With PBEsol, we obtain for Y2PBr2Cl [P4/mmm] a formation energy per atom of -1.67 eV per atom. Calculations on InSc3Al2N6 [Cm] with PBE yield a formation energy per atom of -1.22 eV per atom. Calculations on CsTeO4 [I41/amd] with PBEsol yield a formation energy per atom of -0.80 eV per atom. Calculations on rock-salt niobium carbide [Fm-3m] with r2SCAN yield a formation energy per atom of -0.70 eV per atom. Experiment gives it a formation enthalpy of -138.1 kJ/mol (cubic, 298 K). Calculations on a sheet of Sn2GeSe6 [P-31m] (1 layer) with SevenNet-0+D3(BJ) (machine-learned potential) yield a formation energy per atom of -0.29 eV per atom. With PET-MAD-S 1.6+D3(BJ) (machine-learned potential), we obtain for CdHg4Se4Te [Imm2] a formation energy per atom of -0.31 eV per atom. With PBE, we obtain for M-yttrium tantalate [C2/c] a formation energy per atom of -3.25 eV per atom. Experimentally, YTaO4 (C2/c) has a formation enthalpy of -2067 kJ/mol (powder, 298 K, oxide melt solution calorimetry). With LDA, we obtain for PbSnSSe [R3m] (remark: doubtful: it includes the strain energy of another functional's geometry) a formation energy per atom of -0.48 eV per atom. With r2SCAN, we obtain for ordered Zr0.25Ti0.75O2 [I-42m] a formation energy per atom of -3.35 eV per atom. Calculations on Cd6Te2S3Se [Cm] with PET-OMat-S (machine-learned potential) yield a formation energy per atom of -0.56 eV per atom. With SevenNet-0 (machine-learned potential), we obtain for Bi3SbSn4O14 [R-3m] a formation energy per atom of -1.50 eV per atom. With PET-OMat-S (machine-learned potential), we obtain for Al2PAs [Pmn21] a formation energy per atom of -0.55 eV per atom.